First-principles data

Li2HgSnSeTe3 in Cm by HSE (remark: doubtful) => m_e* 0.15 m₀
ZrRu2Si in Fm-3m, ε = -3% along [001], all other strain components zero by HSE => theoretical band-gap energy 0.7 eV
AlGa2P2Sb in Cm, +2% biaxial strain in the (100) plane by GGA-PBEsol => energy relative to the unstrained structure 8.402 meV per atom, ⟨σ_∥⟩ (tension positive) 2.911 GPa
RuCu2Al2 in Cm by r2SCAN+rVV10+SOC => DOS near E_F (about ±0.2 eV) 0.292 states/eV per atom
CuPb2As3 in Cc, +3% biaxial strain parallel to (010) by HISS+SOC => theoretical band-gap energy 0.0 eV
NbVW in I4mm by r2SCAN+rVV10 => DOS near E_F (about ±0.2 eV) 1.044 states/eV per atom, average electron speed at the Fermi level 4.485 10⁵ m/s
ZnV2O6 in Amm2, under biaxial strain of +2% in the (001) plane, other dimensions fixed by EV93 => ε_∞ (isotropic average) 3.884, long-wavelength refractive index n_∞ averaged over polarisation directions 1.971
In3Ga5Se5S3 in P3m1, pressure: 3 GPa by HSE06+D3(BJ) => lowest zone-center optical phonon frequency (negative if imaginary) 20.90 1/cm
CsRbAu2Te2Se4 in C2 by r2SCAN+D3(BJ)-ATM => average volume per atom 33 Å3/atom
Ga3AlBP5 in R3m, -2.25% uniaxial strain along [11-20] by PET-MAD-S 1.6+D3(BJ) (machine-learned potential) => average volume per atom 18 Å3/atom
Al2AsSb in P-4m2, +2.4% biaxial strain in the (001) plane by rSCAN => average volume per atom 27 Å3/atom
NbPt3 in Pm-3m, +1% biaxial strain in the (001) plane by r2SCAN+SOC => average volume per atom 16 Å3/atom [experiment: unstrained NbPt3 (P21/m): volume = 15.35 Å³/atom (diffraction)]
SnSiS4 in I-4 by DFT-LDA => bulk modulus B_0 24 GPa
Mg6SSe2Te3 in Pm, -1.2% biaxial strain parallel to (100) by r²SCAN => energy relative to the unstrained structure 1.756 meV per atom, ⟨σ_∥⟩ (tension positive) -0.809 GPa
Y4HfZrZn6 in C2/m by GGA-PBEsol => polycrystalline longitudinal elastic wave velocity v_l 4.295 km/s, aggregate shear-wave velocity V_S 2.277 km/s, elastic Debye temperature θ_D 278.1 K
WIr2Ga in P4/mmm by HSE => theoretical band-gap energy 0.0 eV
Sn3S2Te4 in P3m1 by rVV10 (remark: without LO-TO splitting) => highest Γ-point phonon frequency 188 1/cm
ordered Zr0.5Ti0.5As in P-3m1 by GGA-PBEsol => C33 196.8 GPa, C44 36.67 GPa, ν (Hill average) 0.345, polycrystalline longitudinal elastic wave velocity v_l 5.261 km/s, aggregate shear-wave velocity V_S 2.557 km/s, elastic Debye temperature θ_D 323.8 K
NbRu2 in Fd-3m by HSE => average volume per atom 15 Å3/atom
CaMoSe4 in I41/a by PET-OMat-S (machine-learned potential) => C44 8.65 GPa, ν (Hill average) 0.374, polycrystalline longitudinal elastic wave velocity v_l 3.105 km/s, aggregate shear-wave velocity V_S 1.393 km/s, elastic Debye temperature θ_D 154.2 K
InGa4Al3Sb8 in R3m by r²SCAN => ΔE_f -0.2 eV/atom
MnS in I-4m2 by HSE => D_calc 3.258 g/cm³, nearest-neighbor distance averaged over all atoms 2.433 Å, lattice constant a 3.997 Å, c 5.550 Å, average S-site bond length (4 nearest neighbors) 2.433 Å [experiment: MnS (α, Fm-3m): density = 4.03 g/cm³ (pycnometric or direct)]
V3Mo3Si2 in R32 by GGA-PBEsol => average volume per atom 13 Å3/atom
Mo3SSe4Te in Cm, -2.4% biaxial strain parallel to (100) by GFN1-xTB (tight binding) (remark: doubtful: it relaxed to a cell whose proportions differ from the given one's by over 8%) => average volume per atom 19 Å3/atom